Calculations on AlCu (R3̄m) ((101̄0)-plane biaxial strain: +2.4%, cell clamped out of plane) with GGA-PBE yield a density of electronic states g(E) within roughly 0.2 eV on either side of the Fermi level of 0.337 states/eV per atom, a strain energy of 11.15 meV atom⁻¹ and a mean in-plane normal stress in the tension-positive convention of 5.340 GPa.
Calculations on C15 RbBi₂ with GGA-PBEsol (remark: doubtful) yield a density of electronic states g(E) within roughly 0.2 eV on either side of the Fermi level of 0.652 states/eV per atom.
Calculations on a two-dimensional (2D) nanosheet of ZrSnSe₃Te (lattice parameters set to ZrTiSe₃Te values) with GGA-PBE yield a density of electronic states g(E) within roughly 0.2 eV on either side of the Fermi level of 0.202 states/eV per atom.
With DFT-LDA, we obtain for YMnAs₂ (P4/nmm) a density of electronic states g(E) within roughly 0.2 eV on either side of the Fermi level of 0.456 states/eV per atom, a spin polarisation in the vicinity of the Fermi level of -1.02 % and a maximum site-projected spin moment of 1.761 μ_B.
Calculations on W (Im-3m) (-1.5% biaxial strain in the (110) plane) with GGA-PBEsol yield a density of electronic states g(E) within roughly 0.2 eV on either side of the Fermi level of 0.455 states/eV per atom, a mean Fermi velocity ⟨vF⟩ of 8.405 10⁵ m/s, a strain energy of 12.44 meV atom⁻¹ and a mean in-plane normal stress in the tension-positive convention of -9.047 GPa.
Calculations on fluorite-type CoSi2 (Fm-3m) with GGA-PBEsol yield a density of electronic states g(E) within roughly 0.2 eV on either side of the Fermi level of 0.339 states/eV per atom, a mean Fermi velocity ⟨vF⟩ of 7.527 10⁵ m/s, a G_Hill of 72.99 GPa, an E_VRH of 194.6 GPa, a stiffness matrix element C11 of 262.3 GPa and a stiffness matrix element C12 of 160.8 GPa. In the lab, CoSi2 (Fm-3m) shows a Young's modulus of 160 GPa, a C11 of 225 GPa (single crystal, 298 K, ultrasonic) and a C12 of 138 GPa (single crystal, 298 K, ultrasonic).
Calculations on TiMoPt₃Co₃ (P4̄m2) with GGA-PBE yield a density of electronic states g(E) within roughly 0.2 eV on either side of the Fermi level of 0.724 states/eV per atom, a spin polarisation in the vicinity of the Fermi level of -19.47 % and a maximum site-projected spin moment of 0.831 μ_B.
Calculations on FeSi (P6₃/mmc) (initially wurtzite) with GGA-PBE yield a density of electronic states g(E) within roughly 0.2 eV on either side of the Fermi level of 0.986 states/eV per atom, a mean Fermi velocity ⟨vF⟩ of 2.906 10⁵ m/s, a spin polarisation in the vicinity of the Fermi level of -51.91 % and a maximum site-projected spin moment of 1.491 μ_B.
Calculations on LaRu₂As₂ (I4/mmm) with GGA-PBE yield a density of electronic states g(E) within roughly 0.2 eV on either side of the Fermi level of 0.530 states/eV per atom, a Drude plasma energy ħω_p averaged over directions of 4.041 eV, a ħω_p,ab of 3.159 eV, a Drude plasma energy ħω_p along the c axis of 5.389 eV, a ρ0λ averaged over transport directions of 15.06 10⁻¹⁶ Ω m² and a (ρλ)_ab of 23.63 10⁻¹⁶ Ω m².
With GGA-PBEsol, we obtain for AgCu₄NiSn₂ (Pm) (+0.8% equibiaxial strain in (010)) a density of electronic states g(E) within roughly 0.2 eV on either side of the Fermi level of 0.344 states/eV per atom, a strain energy of 0.692 meV atom⁻¹ and a mean in-plane normal stress in the tension-positive convention of 1.230 GPa.
Calculations on Pb₂CuCdO₄ (P4/mmm) (P = 3 GPa) with r2SCAN+SOC yield a density of electronic states g(E) within roughly 0.2 eV on either side of the Fermi level of 0.103 states/eV per atom.
Calculations on MgIn2Si2 (P4mm) with GGA-PBE yield a density of electronic states g(E) within roughly 0.2 eV on either side of the Fermi level of 0.332 states/eV per atom.
With rev-vdW-DF2, we obtain for GeSiCSn (R3m) a density of electronic states g(E) within roughly 0.2 eV on either side of the Fermi level of 0.207 states/eV per atom.
Calculations on TiAs (P63/mmc) (-1.5% uniaxial strain along [1-100]) with LDA+SOC yield a density of electronic states g(E) within roughly 0.2 eV on either side of the Fermi level of 0.465 states/eV per atom.
With revTPSS, we obtain for TiMo₂ (Fmmm) (+2% [010] uniaxial strain) a density of electronic states g(E) within roughly 0.2 eV on either side of the Fermi level of 1.053 states/eV per atom and a mean Fermi velocity ⟨vF⟩ of 4.470 10⁵ m/s.
With LAK, we obtain for TiHfCN (P4/mmm) a density of electronic states g(E) within roughly 0.2 eV on either side of the Fermi level of 0.273 states/eV per atom and a mean Fermi velocity ⟨vF⟩ of 7.199 10⁵ m/s.
With rev-vdW-DF2, we obtain for GeSn₄C₅ (R3m) a density of electronic states g(E) within roughly 0.2 eV on either side of the Fermi level of 0.366 states/eV per atom.
With GGA-PBEsol, we obtain for hcp Ni (P6₃/mmc) a density of electronic states g(E) within roughly 0.2 eV on either side of the Fermi level of 1.987 states/eV per atom, a spin polarisation in the vicinity of the Fermi level of -82.92 %, a maximum site-projected spin moment of 0.643 μ_B and a ΔE vs. BCC of -76.16 meV atom⁻¹. Experimentally, Ni (Fm-3m) has an ordered moment of 0.62 μB (for Ni, neutron scattering).
Calculations on CSi₇ (Cm) with GGA-PBEsol yield a density of electronic states g(E) within roughly 0.2 eV on either side of the Fermi level of 0.068 states/eV per atom.
With GGA-PBEsol, we obtain for TiNbCr₂C₂ (P4mm) a density of electronic states g(E) within roughly 0.2 eV on either side of the Fermi level of 0.425 states/eV per atom.
With AM05, we obtain for MnBi (P6₃/mmc) ((112̄0)-plane biaxial strain: -2.25%, cell clamped out of plane) a density of electronic states g(E) within roughly 0.2 eV on either side of the Fermi level of 0.568 states/eV per atom, a mean Fermi velocity ⟨vF⟩ of 4.872 10⁵ m/s, a spin polarisation in the vicinity of the Fermi level of -3.42 %, a maximum site-projected spin moment of 3.282 μ_B, a strain energy of 11.71 meV atom⁻¹ and a mean in-plane normal stress in the tension-positive convention of -3.908 GPa. In the lab, MnBi (P63/mmc) shows an ordered moment of 3.9 μB (for Mn, at 5 K, by neutron diffraction, on a single crystal).
Calculations on Mn₂CoAgSb₂ (R3m) (lattice parameters set to Mn₂CoCuSb₂ values) with GGA-PBEsol yield a density of electronic states g(E) within roughly 0.2 eV on either side of the Fermi level of 0.261 states/eV per atom, a spin polarisation in the vicinity of the Fermi level of 97.45 % and a maximum site-projected spin moment of 3.687 μ_B.
Calculations on BAlPSb (R3m) (P = 4 GPa) with GGA-PBEsol yield a density of electronic states g(E) within roughly 0.2 eV on either side of the Fermi level of 0.311 states/eV per atom.
With PW91, we obtain for A15 Mo₃Ga (+1.5% equibiaxial strain in (001)) a density of electronic states g(E) within roughly 0.2 eV on either side of the Fermi level of 0.475 states/eV per atom.
With GGA-PBE, we obtain for beta-NiZn (Pm-3m) a density of electronic states g(E) within roughly 0.2 eV on either side of the Fermi level of 0.578 states/eV per atom and a mean Fermi velocity ⟨vF⟩ of 4.813 10⁵ m/s.
With GGA-PBEsol, we obtain for Zr₂MoRu₃Si₃ (Amm2) ((001)-plane biaxial strain: +1.5%, cell clamped out of plane) a density of electronic states g(E) within roughly 0.2 eV on either side of the Fermi level of 0.616 states/eV per atom, a strain energy of 9.630 meV atom⁻¹ and a mean in-plane normal stress in the tension-positive convention of 7.054 GPa.
With PW91, we obtain for MoTiSi₂ (P6̄m2) a density of electronic states g(E) within roughly 0.2 eV on either side of the Fermi level of 0.500 states/eV per atom and a mean Fermi velocity ⟨vF⟩ of 3.815 10⁵ m/s.
With GGA-PBEsol, we obtain for SnP (I4mm) a density of electronic states g(E) within roughly 0.2 eV on either side of the Fermi level of 0.261 states/eV per atom and a mean Fermi velocity ⟨vF⟩ of 13.09 10⁵ m/s.
With rVV10, we obtain for Sr₂TaSnO₆ (P4/mmm) (remark: doubtful) a density of electronic states g(E) within roughly 0.2 eV on either side of the Fermi level of 0.110 states/eV per atom.
With SCAN, we obtain for In₂PSb (P3m1) a density of electronic states g(E) within roughly 0.2 eV on either side of the Fermi level of 0.039 states/eV per atom.
With GGA-PBE, we obtain for Ti2PdNiSi4 (Pm) (+3.6% uniaxial strain along [001]) a density of electronic states g(E) within roughly 0.2 eV on either side of the Fermi level of 0.511 states/eV per atom.
With r2SCAN meta-GGA, we obtain for KLaCr₂O₆ (P4/mmm) a density of electronic states g(E) within roughly 0.2 eV on either side of the Fermi level of 0.392 states/eV per atom and a maximum site-projected spin moment of 1.685 μ_B.